Calculated properties

With hybrid DFT (HSE06), we obtain for Te substituting for Zr in BaZrO3 (space group I4/mcm) (1 in 8) a calculated largest eigenvalue gap in the neighborhood of the Fermi level of 2.526 eV and a calculated gap between the highest occupied and lowest unoccupied levels of 2.526 eV. Experiment gives undoped BaZrO3 (Pm-3m) a band gap of 4.97 eV (powder, 295 K, diffuse reflectance).
Calculations on a neutral Si_Mg center (4-fold site) in Mg₄SnSiO₈ (space group C2/m) (28-atom host supercell) with DD-RSH-CAM (remark: doubtful) yield a calculated largest eigenvalue gap in the neighborhood of the Fermi level of 3.260 eV.
With LDA+U, we obtain for a Cl_F center (site 1 of 3) in NiBiF₅ (space group C2/c) (1 out of 20) (remark: not the ground state) a calculated largest eigenvalue gap in the neighborhood of the Fermi level of 2.754 eV and a calculated gap between the highest occupied and lowest unoccupied levels of 2.754 eV.
With hybrid DFT (HSE06), we obtain for Cl substituting for S in stannite Cu2ZnGeS4 (space group I-42m) (12.5% Cl) a calculated largest eigenvalue gap in the neighborhood of the Fermi level of 0.529 eV and a calculated gap between the highest occupied and lowest unoccupied levels of 0.000 eV. Measurements on undoped Cu2ZnGeS4 (stannite, I-42m) find a band gap of 2.25 eV (300 K, direct).
Calculations on Be substituting for Mg in NiAs-type MgTe (space group P63/mmc) (25% Be) with hybrid DFT (HSE06) yield a calculated largest eigenvalue gap in the neighborhood of the Fermi level of 1.708 eV and a calculated gap between the highest occupied and lowest unoccupied levels of 1.708 eV. As measured, undoped MgTe (phase not stated) has a band gap of 3.5 eV (approximate).
With DFT (r2SCAN), we obtain for In substituting for Ni (site 2 of 2) in α-NiMoO4 (space group C2/m) (1 in 4) a calculated largest eigenvalue gap in the neighborhood of the Fermi level of 1.817 eV and a calculated gap between the highest occupied and lowest unoccupied levels of 0.000 eV. In experiments on undoped NiMoO4 (C2/m), the optical gap is 2.81 eV (powder, UV-Vis diffuse reflectance).
With M05, we obtain for a Mg_Li center in LiN₃ (space group C2/m) (1 out of 12) a calculated largest eigenvalue gap in the neighborhood of the Fermi level of 4.707 eV and a calculated gap between the highest occupied and lowest unoccupied levels of 0.000 eV.
Calculations on monoclinic BaCO₃ with AK13 yield a calculated largest eigenvalue gap in the neighborhood of the Fermi level of 5.816 eV and a calculated gap between the highest occupied and lowest unoccupied levels of 5.816 eV.
Calculations on α-TeO₂ (space group P4₁2₁2) with optB88-vdW yield a calculated largest eigenvalue gap in the neighborhood of the Fermi level of 3.037 eV and a calculated gap between the highest occupied and lowest unoccupied levels of 3.037 eV. Measurements on it find an optical gap of 3.5 eV.
With hybrid DFT (HSE06), we obtain for a Ba_Sr center (site 2 of 2) in NaSr₂TlCl₆ (space group R3) (1 out of 8) a calculated largest eigenvalue gap in the neighborhood of the Fermi level of 5.417 eV and a calculated gap between the highest occupied and lowest unoccupied levels of 5.417 eV.
Calculations on B substituting for Cu in stannite Cu2CdSiTe4 (space group I-42m) (1 in 8) with OFR2 yield a calculated largest eigenvalue gap in the neighborhood of the Fermi level of 0.221 eV and a calculated gap between the highest occupied and lowest unoccupied levels of 0.000 eV.
Calculations on ZnO2 (space group Pa-3) with DFT (LDA) yield a calculated largest eigenvalue gap in the neighborhood of the Fermi level of 2.265 eV and a calculated gap between the highest occupied and lowest unoccupied levels of 2.265 eV. Experiment gives ZnO2 (Pa-3) a band gap of 4.6 eV (nanostructure, optical absorption).
Calculations on a Sn_Sb center in Al₅As₃Sb₂ (space group Cm) (1 out of 6) with hybrid DFT (HSE06) (remark: doubtful: a missing or small moment may come from starting with too little spin, or none) yield a calculated largest eigenvalue gap in the neighborhood of the Fermi level of 0.649 eV, a net magnetic moment of the simulation cell (spin only) of 0.000 μB and a maximum local spin moment of 0.000 μB.
Calculations on a neutral Hᵢ center in Al₄N₃P (space group Cmc2₁) (48-atom host supercell) with ωB97X (remark: doubtful) yield a calculated largest eigenvalue gap in the neighborhood of the Fermi level of 5.475 eV.
Calculations on α-Cu3V2O8 (space group P-1) with hybrid DFT (HSE06) yield a calculated largest eigenvalue gap in the neighborhood of the Fermi level of 2.802 eV, a calculated gap between the highest occupied and lowest unoccupied levels of 2.802 eV and a maximum local spin moment of 0.768 μB. Measurements on it find a band gap of 2.18 eV (powder, diffuse reflectance).
Calculations on a Ti_Zn center (site 4 of 4) in 8H-ZnS (space group P6₃mc) (1 out of 24) with r2SCANh (remark: doubtful) yield a calculated largest eigenvalue gap in the neighborhood of the Fermi level of 1.661 eV. Measurements on undoped ZnS (8H, P63mc) find a band gap of 3.83 eV.
Calculations on a P_O center (next to 1 W) in monoclinic MgWO₄ (1 out of 16) with HISS yield a calculated largest eigenvalue gap in the neighborhood of the Fermi level of 2.621 eV, a calculated gap between the highest occupied and lowest unoccupied levels of 2.621 eV, a net magnetic moment of the simulation cell (spin only) of 1 μB and a maximum local spin moment of 0.439 μB. Experimentally, undoped MgWO4 (wolframite, monoclinic, P2/c) has a band gap of 4.06 eV.
Calculations on weberite-type Na₂NiGaF₇ with DFT (r2SCAN) (remark: not the ground state) yield a calculated largest eigenvalue gap in the neighborhood of the Fermi level of 3.226 eV and a calculated gap between the highest occupied and lowest unoccupied levels of 3.226 eV.
With hybrid DFT (HSE06), we obtain for Cs2Li3GaO4 (space group Ibam) a calculated largest eigenvalue gap in the neighborhood of the Fermi level of 5.519 eV and a calculated gap between the highest occupied and lowest unoccupied levels of 5.519 eV.
Calculations on a Cd_Al center (site 3 of 3) in Ag₃InAl₂Se₆ (space group I-4) (1 out of 4) with hybrid DFT (HSE06) yield a calculated largest eigenvalue gap in the neighborhood of the Fermi level of 1.557 eV and a calculated gap between the highest occupied and lowest unoccupied levels of 0.000 eV.
With MVS, we obtain for ilmenite-type ZnSiO₃ (space group R-3) a calculated largest eigenvalue gap in the neighborhood of the Fermi level of 4.993 eV and a calculated gap between the highest occupied and lowest unoccupied levels of 4.993 eV.
Calculations on a neutral V_Te center (site 2 of 5) in Bi₂Sb₄Se₄Te₅ (space group P1) (30-atom host supercell) with HSE06+D3(BJ) yield a calculated largest eigenvalue gap in the neighborhood of the Fermi level of 0.277 eV and a calculated gap between the highest occupied and lowest unoccupied levels of 0.277 eV.
With DFT (PBEsol), we obtain for a N_P center (site 1 of 8) in In₅Al₃P₈ (space group Cm) (1 out of 16) a calculated largest eigenvalue gap in the neighborhood of the Fermi level of 0.431 eV and a calculated gap between the highest occupied and lowest unoccupied levels of 0.431 eV.
Calculations on a Be_Mg center (site 1 of 2) in Mg₃Pb₅S₈ (space group Amm2) (1 out of 6) with hybrid DFT (HSE06) yield a calculated largest eigenvalue gap in the neighborhood of the Fermi level of 1.920 eV and a calculated gap between the highest occupied and lowest unoccupied levels of 1.920 eV.